Computed values

According to SevenNet-l3i5 (machine-learned potential), the point defect Sc(Zr) in ordered Hf0.5Zr0.5O2 in P-4m2 (1 out of 4) has a substitution energy E_sub of 2.09 eV. According to RPBE, MoFeAl in I4mm has a calculated energy band gap of 0.00 eV. At the PET-OMat-S (machine-learned potential) level, a PdNiAg2(110) slab in Pmmm (film 9.1 angstroms in thickness) shows an E_surf of 1.02 J m⁻². According to LDA, the point defect Se(As) in ordered AlP0.5As0.5 in P-4m2 (1 out of 8) has a lattice parameter a of 3.898 Å, a unit-cell edge length c of 5.563 Å, a mean dopant–neighbour distance over the 4 closest atoms of 2.516 Å and a lattice volume change on a per-atom basis of -0.329 %. At the PBEsol level, EuAg4Au in Cmmm shows an Ag–neighbour distance averaged over the 6 closest atoms of 2.782 Å. According to r2SCAN, Al5InN6 in P31m has a calculated E_g^dir of 3.433 eV. At the PBE level, CeB2C2 in P4/mbm shows a lattice parameter a of 5.376 Å, a unit-cell edge length c of 3.768 Å, a density ρ of 5.664 g/cm3, an avg. NN distance r_NN of 1.777 Å and a Ce–neighbour distance averaged over the 16 closest atoms of 2.785 Å. Measurements on CeB2C2 (P4/mbm) find a = 5.396, c = 3.844 Å (diffraction). According to PBE, a Zr2OsCu(110) slab in P4/mmm (film 6.9 angstroms in thickness) has an avg. NN distance r_NN of 2.748 Å, a vertical distance between the film's topmost and bottommost nuclei of 4.706 Å and a minimum atomic pair distance r_min of 2.694 Å. According to PBE, a sheet of Sn3SeS2O3 (remark: doubtful) has a valence band maximum below the vacuum level of 6.66 eV. According to r2SCAN, the (11-20) facet of millerite (NiS) in R3m (film 14.1 angstroms in thickness) has an E_surf of 0.67 J m⁻². At the vdW-DF level, the point defect P(S) in CdAl2S4 in I41/amd (1 out of 16) (remark: doubtful: it includes the strain energy of another functional's geometry) shows a substitution energy E_sub of 2.65 eV. According to PET-OMat-S (machine-learned potential), Cs3V2CrF12 in Amm2 has a bulk elastic modulus of 28 GPa. At the PBEsol level, YTh3 in Pm-3m shows an average DOS within approximately ±0.4 eV of the Fermi level of 1.587 states/eV per atom. According to PBE+D3(BJ), a freestanding sheet of Janus PtSSe in P3m1 (layer count 3) has a cleavage energy E_cl of 0.76 J m⁻². According to vdW-DF-cx, the neutral point defect v(Hf) (site 4 of 4) in ordered HfS0.5Se0.75Te0.75 in P3m1 (simulation box of 36 atoms) has an average DOS within approximately ±0.4 eV of the Fermi level of 0.183 states/eV per atom. According to r2SCAN, SnGeSi5C5 in Cm has an average DOS within approximately ±0.4 eV of the Fermi level of 0.138 states/eV per atom.